Computed values

Within HSE06, SrBaOSe in P4/nmm, tetragonal is found to have a computed least direct gap of 3.01 eV.

Within HSE06, ScAl2N3 in Cmc21 is found to have a computed least direct gap of 4.18 eV.

Li2PbGeI6 in P-1 was studied in HSE06, where its computed least direct gap equals 2.51 eV.

Bi2TlO4Br in P4/mmm, tetragonal was studied in r2SCAN+rVV10, where its computed least direct gap equals 2.36 eV.

BaCu2B2O6 in I4/mcm, tetragonal was studied in HSE06, where its computed least direct gap equals 3.91 eV.

Pt3K2Si2S8 in C2/m, monoclinic was studied in HSE06, where its computed least direct gap equals 3.10 eV.

Within PBE, LaNaTe2 in Fd-3m, cubic is found to have a computed least direct gap of 1.48 eV.

VMnBiO5 in P-1, triclinic was studied in r2SCAN+U+rVV10, where its computed least direct gap equals 2.10 eV. Measurements on VMnBiO5 (P-1) find a band gap of 1.8 eV (powder, diffuse reflectance).

Within r2SCAN+rVV10, roquesite (copper indium sulfide) is found to have a computed least direct gap of 0.37 eV. In the lab, it shows a band gap of 1.5 eV (tetragonal, direct).

Be5K2H12 in P1, triclinic (no spin) was studied in r2SCAN, where its computed least direct gap equals 5.56 eV.

Within HSE06, cesium tetrafluoroargentate(III) in C2/m, monoclinic is found to have a computed least direct gap of 3.89 eV.

Within r2SCAN, Mo2Cu2KCl9 in P-6, hexagonal is found to have a computed least direct gap of 1.94 eV.

Within HSE06, Ba2SbI in R-3m, rhombohedral is found to have a computed least direct gap of 1.60 eV.

Within r2SCAN, MnLi4OBr4 in P3m1, trigonal is found to have a computed least direct gap of 1.65 eV.

FeCoCsO4 in I-4, tetragonal was studied in HSE06, where its computed least direct gap equals 2.91 eV and its density equals 3.72 g/cm³.

Zr2CsF9 in P321, trigonal was studied in PBE, where its computed least direct gap equals 6.57 eV.

Within PBE, Nd3Au3Bi4 in I-43d (remark: 4f levels left out) is found to have a computed least direct gap of 0.39 eV.

Within r2SCANh, rock salt cobalt(II) oxide is found to have a computed least direct gap of 3.22 eV and a density of 6.56 g/cm³. Experimentally, it has a density of 6.45 g/cm³ (cubic, 298 K).

Within HSE06, NBBF in P21, monoclinic is found to have a computed least direct gap of 8.11 eV.

LiAuI2 in C2/m was studied in HSE06, where its computed least direct gap equals 3.41 eV.

AgHoSe2 in P3m1, trigonal was studied in HSE06 (remark: 4f levels left out), where its computed least direct gap equals 2.61 eV.

Within r2SCAN+U, CuNiF5 in Cc is found to have a computed least direct gap of 0.33 eV.

LiGe2N3 in Imm2, orthorhombic was studied in r2SCAN, where its computed least direct gap equals 2.44 eV. Experimentally, LiGe2N3 (Cmc21) has an optical gap of 3.9 eV (at room temperature, by diffuse reflectance, on a powder).

Within r2SCAN+U, V2MgO4 in I-4, tetragonal is found to have a computed least direct gap of 0.73 eV.

Within HSE06, BeGe2Te in R3m, rhombohedral is found to have a computed least direct gap of 1.48 eV.

Within HSE06, AuCuTl2Te2 in Pmn21, orthorhombic is found to have a computed least direct gap of 0.61 eV.

Within r2SCAN, Dion–Jacobson layered perovskite Ta2LaCsO7 is found to have a computed least direct gap of 3.00 eV.

double perovskite ReSr2LiO6 in I4/m, tetragonal was studied in HSE06, where its computed least direct gap equals 3.30 eV.

LaLiTeF2 in R-3m, rhombohedral was studied in HSE06, where its computed least direct gap equals 3.43 eV, its density equals 5.44 g/cm³ and its energy above competing phases equals 38 meV/atom.

Bi2GeO5 in Cmc21, orthorhombic was studied in HSE06, where its computed least direct gap equals 3.86 eV. Experimentally, Bi2GeO5 (orthorhombic, Cmc21) has an optical gap of 3.35 eV (powder, nanostructure, from absorption edge near 370 nm, nanosheet microflowers, UV-vis diffuse reflectance).

Within HSE06, Mg4TeSe3 in P-6m2, hexagonal is found to have a computed least direct gap of 2.10 eV.

AlNaRb2Br6 in Fm-3m, cubic was studied in HSE06, where its computed least direct gap equals 3.84 eV, its density equals 3.63 g/cm³ and its energy above competing phases equals 62 meV/atom.